Simulation summary

G0W0 with spin-orbit coupling run on potassium iodide (KI) [Cmcm, #63] finished: calculated E_gap = 5.90 eV [lab value: KI (Fm-3m): band gap = 6.3 eV (direct)]
r²SCAN run on lithium rhenate(VII) (LiReO₄) [P2/c, #13] finished: DOS effective mass of electrons mde = 2.72 mₑ, electron effective mass in the lightest direction = 1.30 mₑ, electron effective mass in the heaviest direction = 14.56 mₑ, vertical energy gap from the conduction band edge to the next band up = 0.28 eV, valence-band DOS effective mass = 7.14 mₑ, hole effective mass in the lightest direction = 2.02 mₑ
r²SCAN run on scandium vanadium nitride (ScVN₂) [P6₃/mmc, #194] finished: crystal density = 5.31 g/cm3, energy above the convex hull of competing phases = 70 meV per atom, atomization energy per atom = 6.27 eV/atom
HSE run on defect chalcopyrite zinc selenogallate finished: calculated E_gap = 2.52 eV [lab value: band gap = 2.47 eV (powder, 295 K, diffuse reflectance)]